First-principles data

## InGaP2 [P3m1, No. 156]
GGA-PBEsol results
calculated min. direct gap: 0.522 eV
observed: InGaP2 (alloy, F-43m): band gap = 1.9 eV (295 K)

## SiSSe [P3m1, No. 156]
DFT-LDA results
calculated min. direct gap: 1.336 eV